ZnCN2 (R-3m) by r2SCAN+rVV10 -> V/N 11 Å3/atom; vs experiment: ZnCN2 (I-42d): volume = 13.16 Å³/atom (293 K, diffraction)
CdAg3 (Pnma) by PET-OMAD-S (machine-learned potential) -> V/N 17 Å3/atom
Tl2WBr6 (Fm-3m) by DFT-r2SCAN -> V/N 31 Å3/atom
ordered In0.875Ga0.125Se0.5S0.5 (P3m1) by rev-vdW-DF2 -> V/N 28 Å3/atom
iridium(VI) oxide (IrO3) (R-3c), (11-20) plane strained biaxially by -1% by MACE-MPA-0 (machine-learned potential) -> V/N 11 Å3/atom
C6H12N2O4 (P-1), at 2 GPa by r2SCAN+D3(BJ) -> V/N 7 Å3/atom; vs experiment: C6H12N2O4 (P-1) at ambient pressure: volume = 8.17 Å³/atom (120 K, diffraction)
AlB2-type titanium diboride (P6/mmm), uniaxial strain ∥ [11-20]: +1.2% by BLYP -> V/N 9 Å3/atom; vs experiment: unstrained TiB2 (P6/mmm): volume = 8.59 Å³/atom (diffraction)
FeCuGa2 (P4/mmm), uniaxial strain ∥ [001]: +1.2% by SevenNet-0 (machine-learned potential) -> V/N 13 Å3/atom